Calculated properties

* GdPtP [No. 187]: the Hubbard-I limit (on PBEsol, with multiplets scaled to measurement) valency of the f-element ion within the Hubbard-I approximation 3, energy to transfer an electron from the valence band to the f shell (Hubbard-I) 4.8 eV
* NaAlC [No. 216]: hybrid DFT (HSE06) theoretical energy band gap 1.7 eV
* HgTe (mercury telluride) [No. 205]: DFT (PBE) ρ_calc 8.16 g/cm^3, formation energy ΔE_cp relative to the most competing phases 80 meV atom⁻¹, cohesive energy 1.39 eV per atom, total density of states (TDOS) at E_F 0.014 per eV per atom; vs measured: HgTe (F-43m): cohesive energy 1.65 eV per atom; HgTe (coloradoite, F-43m): density 8.07 g/cm³ (natural mineral, specific gravity)
* V2P2O7 [C2/m]: DFT (r2SCAN) enthalpy of formation -2.4 eV per atom
* KNiCl3 (potassium nickel trichloride) [No. 221]: r2SCAN+U theoretical smallest direct band-gap energy E_g,dir 2.50 eV
* BC3 [No. 191]: r2SCAN+rVV10 total magnetic moment per atom 0.0 μB per atom
* MnAs2O7 [P21]: r2SCAN+U cell volume per atom 13 Å³ per atom
* Sr2ScReO6 [No. 87]: DFT (r2SCAN) cell volume per atom 13 Å³ per atom
* NdRu2P2 [No. 139]: DFT (r2SCAN) shear modulus 64 GPa, Young's modulus of elasticity 157 GPa
* NaRh2B2 [No. 70], nonmagnetic calculation: DFT (r2SCAN) enthalpy of formation -0.3 eV per atom
* TlV3O8 [P21/m]: DFT (r2SCAN) enthalpy of formation -2.3 eV per atom
* ZnMn2O3 [No. 9]: DFT (r2SCAN) formation energy ΔE_cp relative to the most competing phases 13 meV atom⁻¹
* SrB2O3F2 [P21/c]: G0W0@r2SCAN theoretical E_g,dir − E_g (G0W0, no excitonic effects) 0.52 eV
* YU2S2 [No. 166]: DFT (r2SCAN) enthalpy of formation -1.5 eV per atom
* Pa2VO6 [No. 15]: r2SCAN+rVV10 enthalpy of formation -3.6 eV per atom
* CoTeO4 [No. 14]: r2SCAN+rVV10 spin polarisation of the current along its most favourable direction 0.0 %, maximum altermagnetic spin splitting 0.00 eV, avg. altermagnetic splitting ΔE_avg 0.000 eV, energy gain of the most stable altermagnetic configuration over the lowest non-altermagnetic one -9.5 meV per magnetic atom
* FeOCl (iron oxychloride) [No. 129]: r2SCAN+U+rVV10 ρ_calc 3.09 g/cm^3; vs measured: FeOCl (Pmmn): density 3.606 g/cm³ (single crystal, X-ray density)
* SrMnO2 [No. 152]: r2SCAN+U enthalpy of formation -2.5 eV per atom
* NaLi3(SO4)2 [No. 5]: hybrid DFT (HSE06) enthalpy of formation -1.9 eV per atom
* TiIrGa [No. 194]: DFT (PBE) total magnetic moment per atom 0.0 μB per atom
* TlBiF4 [No. 26]: optB86b-vdW enthalpy of formation -2.3 eV per atom
* Na3Pt4Ge4 [No. 217]: DFT (r2SCAN) B_0 97 GPa
* Na4NiOF4 [No. 8]: r2SCAN+U enthalpy of formation -2.5 eV per atom
* CoZnGa2 [P21/c]: DFT (PBE) ρ_calc 6.87 g/cm^3, formation energy ΔE_cp relative to the most competing phases 12 meV atom⁻¹, cohesive energy 3.06 eV per atom, total density of states (TDOS) at E_F 0.12 per eV per atom